When Li6OTe2 (No. 164) is calculated with PBEsol+D4, the effective mass of electrons is 0.59 mₑ. We ran PBEsol0+SOC on Pb2Hg2Zn3Te7 (R3m) and found that its calculated energy gap is 1.35 eV. We ran GW (G0W0 from r2SCAN) on zircon-type ScVO4 (I41/amd) and found that its calculated Eg (direct) is 4.591 eV. Experiment gives it an optical gap of 3.49 eV (77 K, lowest band of the luminescence excitation spectrum). When WRu3Cu2 (No. 123) is calculated with DFT-r2SCAN, the density of states within about 0.2 eV of the Fermi energy is 1.318 states/eV per atom, the free-carrier plasma energy averaged over all directions is 5.994 eV, the basal-plane Drude plasma energy ħω_p is 6.750 eV, the ωp ∥ c is 4.084 eV, the ρ0λ averaged over transport directions is 5.682 10⁻¹⁶ Ω m² and the (ρλ)_ab is 4.575 10⁻¹⁶ Ω m². We ran DFT (LDA) on CuAlSe2 (No. 6) (at 0.5 GPa) (remark: without LO-TO splitting) and found that its ω_max(Γ) is 382 cm⁻¹. We ran DFT-HSE06 on GaIn4N5 (No. 87) and found that its calculated density is 8.349 g cm⁻³, its mean nearest-neighbor separation is 2.212 Å, its length of lattice vector a is 7.207 Å, its lattice parameter c is 4.588 Å and its In-site bond length averaged over the 6 nearest neighbours is 2.306 Å. When Nb5V3Au4 (No. 1) is calculated with DFT-PBEsol, the isotropic aggregate VS is 1.952 km/s and the θD^el is 259.1 K. When LiAu5Al (No. 123) is calculated with DFT-PBEsol, the frequency of the lowest Γ-point optical mode (negative values denote imaginary frequencies) is 59.35 cm⁻¹, the basal-plane ρe-ph at room temperature is 8.238 micro-ohm cm, the phonon resistivity ρph parallel to c at room temperature is 8.799 micro-ohm cm, the λ is 0.358 and the mean free path of electrons at room temperature is 13.53 nm.